Computed values

## Ta2WO8 in Cm, +2.25% biaxial strain in the (001) plane
DFT-r2SCAN results
energy relative to the unstrained cell: 22.65 meV/atom
mean in-plane stress, positive in tension: 11.47 GPa

## ZnSnBi2 in I-42d
BEEF-vdW results
density of states within about 0.2 eV of the Fermi level: 0.093 states/eV per atom

## TaCo3 in Fmmm, no. 69
DFT-HSE06 results
remark: doubtful: the run may have ended in a false, metastable or unconverged electronic or spin state
highest zone-centre vibration of the computed cell: 275.8 cm⁻¹

## Sr2CdSb2 in Cmc2_1, no. 36
optB88-vdW results
volume: 34.5 Å³ per atom

## CuGaTe2 in Cm
DFT-PBEsol results
density of states within about 0.4 eV of the Fermi level: 0.196 states/eV per atom

## Zn3N2 in C2/m, no. 12
DFT-PBEsol results
volume: 10.9 Å³ per atom

## Ru, under uniaxial strain of +3% in the [11-20] direction
DFT-r2SCAN results
density of states within about 0.2 eV of the Fermi level: 0.788 states/eV per atom
mean Fermi velocity: 6.614 10⁵ m/s
energy relative to the unstrained cell: 17.82 meV/atom
uniaxial stress, positive in tension: 13.59 GPa

## cubic spinel CdIn2O4, under biaxial strain of +1% in the (110) plane
DFT-r2SCAN results
density: 6.855 g/cm³
mean distance to the nearest neighbour: 2.193 Å
shortest distance from O to its first shell of neighbours: 2.187 Å
longest distance from O to its first shell of neighbours: 2.215 Å
strain normal to the (110) plane: -0.969 %
experiment: unstrained CdIn2O4 (spinel, Fd-3m): density 6.92 g/cm³ (powder)

## NbCuNi6 in Cmmm, no. 65
DFT-PBEsol results
calculated band gap: 0.00 eV

## KNa2BN2 in I4/mmm, no. 139
DFT-PBEsol results
remark: without LO-TO splitting
highest zone-center phonon: 1660 cm⁻¹

## Rb2PdC2 in P-3m1
DFT-HSE06 results
volume: 26.9 Å³ per atom
experiment: volume 26.30 Å³/atom (diffraction)

## WO3 in P4/nmm, no. 129, [001]–[110] shear strain: +4.5%
DFT-PBEsol results
energy relative to the unstrained cell: 5.226 meV/atom
shear stress: 2.683 GPa